When Al/Sc-terminated Al<sub>3</sub>Sc(111) with adsorbed Al(C<sub>2</sub>H<sub>5</sub>)I<sub>2</sub> is calculated with optB88-vdW//rev-vdW-DF2 (remark: the same calculation in rev-vdW-DF2 missed its lab check on binding energies; some starts fell apart, so it may be short-lived), the G<sub>ads</sub> (harmonic), 10 Pa, 200 °C is -0.99 eV, the G<sub>ads</sub> (harmonic), 10 Pa, 300 °C is -0.71 eV and the G<sub>ads</sub> (harmonic), 10 Pa, 400 °C is -0.43 eV.
When ion-pair production in the gas phase (e + HfCl<sub>2</sub>Br → HfClBr⁺ + Cl⁻ + e) is calculated with ωB97M-V//ωB97X-D3(BJ) (remark: not checked against measurements), the E<sub>th</sub> (thermochemical, 0 K) is 9.08 eV.
We ran r²SCAN on Li2AuSn [F-43m] and found that its unit cell dimension a is 6.478 angstrom. In the lab, it shows a = 6.438 Å (diffraction).
When an antiparallel bilayer of HfSe2 sliding from AbC AcB to AbC BaC stacking (at +2% biaxial strain, sites lettered from the bottom, anions in capitals) is calculated with rev-vdW-DF2 (remark: not checked against measurements; sensitive to the choice of valence shells), the interlayer BE is 17.64 meV/Å^2, the barrier to relative in-plane translation of the layers is 13.64 meV per unit cell, the energy barrier per unit area for interlayer sliding is 1.086 meV/Å^2 and the τ<sub>max</sub> for interlayer sliding is 249 MPa.
We ran r²SCAN on nickel monoaluminide [Pm-3m] (stretched along [100] with all other stress components relaxed to a constant 8 GPa hydrostatic pressure, stress and strain in excess of their hydrostatic values) (remark: past the first instability in r2SCAN) and found that its lateral strain ε<sub>lat</sub> parallel to [010] at 40% axial extension is -10.9 %, its lateral strain ε<sub>lat</sub> parallel to [010] at 42.5% axial extension is -11.2 %, its lateral strain ε<sub>lat</sub> parallel to [010] at 45% axial extension is -11.3 %, its lateral strain ε<sub>lat</sub> parallel to [010] at 47.5% axial extension is -11.5 %, its lateral strain ε<sub>lat</sub> parallel to [010] at 50% axial extension is -11.7 % and its lateral strain ε<sub>lat</sub> parallel to [010] at 52.5% axial extension is -11.8 %.
We ran optB88-vdW//rev-vdW-DF2 on the H-elimination step cyclo[CH(CH<sub>2</sub>CH<sub>3</sub>)CH<sub>2</sub>CH<sub>2</sub>CH<sub>2</sub>CH<sub>2</sub>]* → cyclo[C(CH<sub>2</sub>CH<sub>3</sub>)CH<sub>2</sub>CH<sub>2</sub>CH<sub>2</sub>CH<sub>2</sub>]* + H* on an Ir(211) slab (remark: the same calculation in rev-vdW-DF2 missed its lab check) and found that its activation energy from the adsorbed reactant is 0.51 eV and its TS energy vs. gas-phase reactant is -0.57 eV.
When wurtzite GaN with Y on 50% of the cation sites (stress-free, one quasi-random Ga24Y24N48 cell) is calculated with r2SCAN+rVV10 (remark: not checked against measurements), the static relative permittivity ε<sub>r</sub> normal to c at constant strain is 13.12 and the low-frequency dielectric constant for E ∥ c, clamped cell is 17.82.
When the gas-phase ion-pair formation e⁻ + BH3(PMe3) → BH2(PMe3)⁺ + H⁻ + e⁻ is calculated with B2GP-PLYP-D3(BJ)//ωB97X-D3(BJ) (remark: not checked against measurements), the E<sub>th</sub> (thermochemical, 0 K) is 9.07 eV.
We ran LDA on gallium-doped wurtzite Al<sub>0.75</sub>Sc<sub>0.25</sub>N (8.33% of cation sites) ((0001)-oriented film at -1% biaxial strain, single Al<sub>32</sub>Sc<sub>12</sub>Ga<sub>4</sub>N<sub>48</sub> special quasirandom structure, monodomain) (remark: not checked against measurements) and found that its elastic stiffness C<sub>11</sub> is 334 GPa, its elastic stiffness C<sub>12</sub> is 162 GPa, its elastic stiffness C<sub>13</sub> is 137 GPa, its elastic stiffness C<sub>33</sub> is 267 GPa and its elastic stiffness C<sub>44</sub> is 93 GPa.
We ran r²SCAN on interstitial hydrogen in amorphous indium zinc oxide (In:Zn = 1:1) (E<sub>F</sub> at the CBM, referenced to ½H<sub>2</sub>) (remark: a learned potential made the glass; the activation energy is too high, to judge by measurements) and found that its sample-to-sample standard deviation of the sum of the lowest formation energy and the long-range migration barrier, charge state +1 is 0.06 eV.
We ran HSE06 on N occupying the oxygen site in amorphous 3:2:1 In-Ga-Zn oxide (at an O site originally bonded to Ga at 1.88 Å, Zn at 2.15 Å, In at 2.17 Å, Ga at 2.25 Å) (remark: a learned potential made the glass; not checked against measurements, and a related check on crystals missed; the RPA puts such levels lower in energy; one site in one model) and found that its charge-state transition level (+/−) under the CBM is 1.20 eV.
We ran GGA-PBEsol on Cl randomly substituted for Ru in ruthenium monoaluminide [Pm-3m] (6.1 defects per 100 lattice sites, i.e. 12% of the Ru sublattice) (remark: many defects may have changed form on relaxing) and found that its shortest Cl–Cl distance is 2.84 angstrom, its d<sub>min</sub>(Cl–Ru) is 2.41 angstrom, its d<sub>min</sub>(Cl–Al) is 2.28 angstrom, its shortest Ru–Ru distance is 2.78 angstrom, its d<sub>min</sub>(Ru–Al) is 2.36 angstrom and its shortest Al–Al distance is 2.61 angstrom.